With r2SCAN, we obtain for L10 manganese aluminum (uniaxially strained by -0.5% along [100]) a net magnetization of 1.36 μB/atom.
With LDA (VWN), we obtain for the Co-Ru-Au compound CoRuAu$_{2}$ (space group I$\bar{4}$m2) (lattice parameters set to RuRhAu$_{2}$ values) a net magnetization of 0.77 μB/atom.
With MVS, we obtain for Ca$_{5}$VO$_{6}$ (calcium vanadium oxide) (space group C2/m) (uniaxially strained by +1% along [010]) (remark: not the ground state) a net magnetization of 0.25 μB/atom.
Experiment gives unstrained Mn2CoSn (F-43m) a saturation moment per atom of 0.745 μB (polycrystal, 5 K, SQUID). Calculations on Mn2CoSn (space group F-43m) (-1.2% uniaxial strain along [111]) with revTPSS yield a net magnetization of 2.06 μB/atom.
Calculations on the Fe-In-Al compound FeInAl$_{2}$ (space group I4/mmm) with PBEsol+SOC yield a net magnetization of 0.10 μB/atom.
Experimentally, unstrained FeCo (CsCl type (B2), Pm-3m) has a saturation moment per atom of 2.35 μB (atomically ordered). Calculations on B2 FeCo (space group Pm$\bar{3}$m) (under biaxial strain of +2.4% in the (110) plane) with HSE06 yield a net magnetization of 2.50 μB/atom.
Calculations on NiFe2ZnN (space group P4/mmm) with LDA yield a net magnetization of 0.81 μB/atom.
With PBEsol+SOC, we obtain for FePdOTe (space group P4/nmm) (uniaxially strained by -0.5% along [110]) a net magnetization of 0.76 μB/atom.
With rVV10, we obtain for TiMnTe$_{4}$ (titanium manganese telluride) (space group P$\bar{3}$m1) (pressurized to 1 GPa) a net magnetization of 0.46 μB/atom.
With HISS, we obtain for the Fe-Pd-Cu compound FePd$_{2}$Cu (space group P4/mmm) (uniaxially strained by -0.75% along [001]) (remark: doubtful: it relaxed to a cell whose proportions differ from the given one's by over 8%) a net magnetization of 0.95 μB/atom.
Calculations on inverse Heusler AlCoTi$_{2}$ with PBEsol+SOC yield a net magnetization of 0.50 μB/atom.
With PBEsol, we obtain for the Ti-Cd compound Ti$_{3}$Cd$_{2}$ (space group R$\bar{3}$m) (lattice parameters set to Ti$_{3}$Al$_{2}$ values) a net magnetization of 0.41 μB/atom.
With PBEsol, we obtain for CsCl-type CoSi (space group Pm-3m) a net magnetization of 0.25 μB/atom.
With HSE06, we obtain for the Sc-Ti-In compound Sc$_{3}$Ti$_{3}$In$_{2}$ (space group Amm2) a net magnetization of 0.84 μB/atom.
Calculations on the Mn-Au compound MnAu$_{7}$ (space group I4/mmm) (lattice parameters set to MnPt$_{7}$ values) with r2SCAN yield a net magnetization of 0.00 μB/atom.
Calculations on VFeF$_{6}$ (vanadium iron fluoride) (space group R$\bar{3}$) with PBEsol yield a net magnetization of 0.38 μB/atom.